First-principles data

Q: What does HISS give for the (001) surface of Zr2TaGe6 [C222] (13.9 Å film)?
A: The N(E) within ~0.2 eV of EF is 0.372 states/eV per atom.

Q: What does DFT (PBEsol) give for Rh3Nb2Mg [P4/mmm] (remark: without LO-TO splitting)?
A: The highest-frequency Γ mode without LO–TO splitting is 297 cm^-1.

Q: What does AM05 give for Au5Cu6Zn [Immm]?
A: The N(E) within ~0.4 eV of EF is 0.288 states/eV per atom.

Task: estimate the HISS result for the (100) surface of RbCl2 [I4/mmm] (11.2 Å film).
Answer: theoretical Eg^dir 4.121 eV

Task: estimate the HSE06 hybrid DFT result for AlAgRuTi(100) surface [I-4m2] (slab thickness = 5.6 Å).
Answer: theoretical Eg 0.00 eV

Q: What does r2SCAN meta-GGA give for In6TeSe3S4 [P1]?
A: The formation enthalpy is -0.63 eV/atom.

Task: estimate the HSE06 hybrid DFT result for MnFr3O4 [Imm2] (remark: doubtful: the cell isn't fully relaxed).
Answer: theoretical maximum gap around the Fermi energy 3.386 eV, theoretical E_LUMO − E_HOMO 3.386 eV and highest spin moment of any atom 1.652 Bohr magnetons

Q: What does v2-sregTM give for Sn4Al2Sr3 [C2/m]?
A: The N(E) within ~0.2 eV of EF is 0.108 states/eV per atom.

Q: What does HSE06 hybrid DFT give for Co substituting for Mg in Mg3N2 [Ia-3] (1 in 24)?
A: The energy of substitution is 1.25 eV.

Task: estimate the HSE06 hybrid DFT result for a substitutional Cu impurity at the Zn site (CuZn) in MoZnO4 [P2/c] (1/4 substitution).
Answer: theoretical E_LUMO − E_HOMO 2.886 eV, total spin magnetic moment of the cell 1 Bohr magnetons and highest spin moment of any atom 0.788 Bohr magnetons

Q: What does DFT (PBEsol) give for Cu substituting for Zn in MnZnGa2 [P4/mmm] (1 in 8)?
A: The energy of substitution is -0.31 eV.

Task: estimate the r2SCAN meta-GGA result for Cr3Fe2Ir4 [Immm] (remark: not the ground state; doubtful).
Answer: unit-cell parameter a 3.772 Å, length of lattice vector b 8.001 Å, lattice parameter c 8.007 Å and average nearest-neighbor distance around Cr (CN = 12) 2.671 Å

Q: What does N12 give for Ir5MoTi4(101) surface [P4/mmm] (slab thickness = 8.5 Å)?
A: The electron work function is 3.61 eV.

Q: What does MACE-MPA-0 (machine-learned potential) give for a substitutional As impurity at the Sb site (AsSb) in PtBa6Sb2 [P31m] (1/6 substitution)?
A: The energy of substitution is 0.10 eV.

Q: What does r2SCAN meta-GGA give for V3Ni5 [Pbam]?
A: The unit-cell parameter a is 5.111 Å, the length of lattice vector b is 10.21 Å and the lattice parameter c is 3.452 Å.

Task: estimate the r2SCAN meta-GGA result for Pd3Mg2Sb(11-20) surface [P-3m1] (slab thickness = 9.1 Å).
Answer: specific surface energy 0.87 J m⁻²

Task: estimate the HSE06 hybrid DFT result for Zn substituting for Al in Sc5In2Al [Fmmm] (1 in 4).
Answer: N(E) within ~0.4 eV of EF 0.727 states/eV per atom

Task: estimate the DFT (PBEsol) result for CdAs2(010) surface [P21/c] (slab thickness = 8.0 Å).
Answer: theoretical Eg^dir 0.170 eV

Task: estimate the DFT (PBEsol) result for Bi2InTi5 [C2/c].
Answer: N(E) within ~0.4 eV of EF 1.028 states/eV per atom

Task: estimate the DFT-LDA result for a substitutional S impurity at the B site (SB) in Mg2B [C2/m] (1/18 substitution) (remark: doubtful: it includes the strain energy of another functional's geometry).
Answer: energy of substitution 0.45 eV

Q: What does SevenNet-0 (machine-learned potential) give for Re substituting for Mn in MnAu5Al [P4/mmm] (1 in 4)?
A: The energy of substitution is 2.71 eV.

Q: What does rMS-RPBEl give for a substitutional Sn impurity at the As site (SnAs) in AuTi4AsN2 [P-6m2] (1/4 substitution) (remark: doubtful: it includes the strain energy of another functional's geometry)?
A: The energy of substitution is 1.57 eV.

Q: What does HSE06 hybrid DFT give for a substitutional Hf impurity at the Nb site (HfNb) in NbTi3Ge8 [C222] (1/4 substitution)?
A: The N(E) within ~0.4 eV of EF is 0.234 states/eV per atom.

Task: estimate the MACE-MPA-0 (machine-learned potential) result for Al3NiSr3Ge2 [P-62m].
Answer: formation enthalpy -0.39 eV/atom

Task: estimate the GW (G0W0 from r²SCAN) result for alpha-cristobalite SiO2(101) surface [P41212] (slab thickness = 8.2 Å).
Answer: theoretical Eg 9.31 eV
Experiment gives bulk SiO2 (phase not stated) a band gap of 8.8 eV (approximate value).

Task: estimate the HSE06 hybrid DFT result for Cu2PdSc4Mg(11-20) surface [R-3m] (slab thickness = 11.7 Å) (remark: doubtful: it includes the strain energy of another functional's geometry).
Answer: specific surface energy 1.23 J m⁻²

Task: estimate the HSE06 hybrid DFT result for the (100) surface of CdHg4STe4 [Imm2] (6.8 Å film).
Answer: CBM depth below vacuum 3.92 eV

Task: estimate the HSE06 hybrid DFT result for a substitutional Zn impurity at the Ga site (ZnGa) (site 3 of 4) in Ga4B3As7 [Cm] (1/12 substitution).
Answer: theoretical maximum gap around the Fermi energy 0.704 eV and theoretical E_LUMO − E_HOMO 0.000 eV

Q: What does rMS-RPBEl give for SnZn4Au3Ba2 [C222]?
A: The N(E) within ~0.4 eV of EF is 0.489 states/eV per atom.

Q: What does TM give for a substitutional Pb impurity at the In site (PbIn) in InAg2NaCl6 [R3] (1/4 substitution)?
A: The theoretical maximum gap around the Fermi energy is 1.946 eV and the theoretical E_LUMO − E_HOMO is 0.000 eV.

Task: estimate the DFT (PBEsol) result for NiY2F8(001) surface [C2/m] (slab thickness = 8.6 Å).
Answer: magnetic moment 0.18 Bohr magnetons per atom

Task: estimate the r²SCAN+rVV10 result for a substitutional Ni impurity at the Bi site (NiBi) in eulytine (Bi4Si3O12) (1/8 substitution) (remark: doubtful: the run may have ended in a false, metastable or unconverged electronic or spin state).
Answer: theoretical maximum gap around the Fermi energy 2.582 eV and theoretical E_LUMO − E_HOMO 0.000 eV
As measured, undoped Bi4Si3O12 (I-43d) has an optical gap of 4.35 eV (single crystal, transmission cut-off wavelength).